Calculations on GeSi$_{2}$ in P$\bar{3}$m1 (+3% biaxial strain in the (0001) plane) with r2SCAN meta-GGA yield a lowest optical phonon frequency at Γ (imaginary shown as negative) of 81.04 cm⁻¹, a κ$_{l}$,avg (300 K) of 64.76 W m⁻¹ K⁻¹, a κ$_{lat}$ ⊥ c at 300 K of 71.56 W m⁻¹ K⁻¹ and a lattice thermal conductivity (κ$_{xx}$ + κ$_{yy}$ + κ$_{zz}$)/3 at 300 K with one isotope per element of 75.11 W m⁻¹ K⁻¹.

With r2SCAN meta-GGA, we obtain for LuRhH6 in R-3m (on the lattice of LaRhH6) (remark: without LO-TO splitting) an ω$_{max}$(Γ) of 2003 cm⁻¹.

With PET-OMat-S (machine-learned potential), we obtain for La$_{2}$Rh in R$\bar{3}$m a bulk elastic modulus of 20 GPa.

Calculations on MgAs$_{2}$O$_{6}$ in P$\bar{3}$1m with DFT (PBEsol) yield an electron effective mass of 0.36 m0.

With Stillinger-Weber (force field), we obtain for Cd$_{3}$ZnTeS$_{3}$ in Pmm2 a polycrystalline shear wave velocity of 2.646 km/s and a Debye temperature (elastic) of 296.9 K.

With r2SCAN meta-GGA, we obtain for Sr$_{2}$CuAuO$_{4}$ in P4/mmm a cell volume per atom of 15.1 Å3/atom.

With DFT (PBEsol), we obtain for CrB-type YGe (-2.4% uniaxial strain along [100]) a cell volume per atom of 21.8 Å3/atom.

With DFT-LDA, we obtain for Rh$_{4}$NiPtAl$_{6}$ in I4/mmm a density of states N(E) averaged over approximately E$_{F}$ ± 0.4 eV of 0.401 states/eV per atom.

Calculations on CrB-type NbB in Cmcm (+1.5% biaxial strain in the (010) plane) with HSE06 hybrid DFT yield a cell volume per atom of 11.5 Å3/atom. Measurements on unstrained NbB (Cmcm) find a volume of 11.39 Å³/atom (diffraction).

With r2SCAN+rVV10, we obtain for Hg$_{2}$SiGeTe$_{2}$ in Pm a density of 8.082 g/cm^3, a mean nearest-neighbour (NN) spacing of 2.783 Å, a mean Ge–neighbor distance (6 nearest neighbors) of 2.877 Å and a mean Si–neighbor distance (6 nearest neighbors) of 2.796 Å.

With HSEsol, we obtain for Li$_{3}$Cu$_{2}$ in Fmmm a cell volume per atom of 14.8 Å3/atom.

Calculations on MgPt2Ni in Cmmm with r2SCAN meta-GGA yield a formation energy from the elements of -0.50 eV per atom.

With r2SCAN+SOC, we obtain for Mg$_{2}$RhAl$_{2}$In in C2/m a formation energy from the elements of -0.34 eV per atom.

Calculations on Ga$_{3}$PAsSb in Cm with DFT (PBEsol) yield a polycrystalline longitudinal sound velocity of 4.861 km/s, a polycrystalline shear wave velocity of 2.828 km/s and a Debye temperature (elastic) of 325.8 K.

Calculations on TiRhGe in P-62m with DFT (PBEsol) yield a formation energy from the elements of -0.81 eV per atom.

With HSE06 hybrid DFT, we obtain for ScAgO2 in P63/mmc (-0.5% biaxial strain in the (0001) plane) a calculated energy band gap of 3.35 eV. As measured, unstrained ScAgO2 (R-3m) has an optical gap of 3.8 eV (powder, diffuse reflectance).